PBEsol predicts that Ni2MnGa (Fm-3m) (+0.75% uniaxial strain along [111]) has a volume per atom of 11.7 Å3/atom. PBE+D3(BJ) predicts that 2H-PbI2 (P-3m1) (-2.25% biaxial strain in the (0001) plane) has a lattice parameter a of 4.456 Å, a length of lattice vector c of 7.127 Å, a crystal density of 6.246 g cm⁻³, a mean distance to the closest neighbouring atom of 3.226 Å, a d_min(Pb–first shell) of 3.226 Å and a longest Pb–X distance (X = first-shell neighbor) of 3.226 Å. Experimentally, unstrained PbI2 (CdI2 type, P-3m1) has a = 4.6 Å. Experimentally, unstrained PbI2 (P-3m1) has a density of 6.12 g/cm³ (specific gravity). vdW-DF-C09 predicts that rocksalt GeS has a volume per atom of 19.7 Å3/atom. Experimentally, GeS (Pnma) has a volume of 20.48 Å³/atom (diffraction). PW91 gives LiSbS₂ (P4/mmm) (remark: doubtful: it includes the strain energy of another functional's geometry) a formation energy from the elements of -0.65 eV/atom.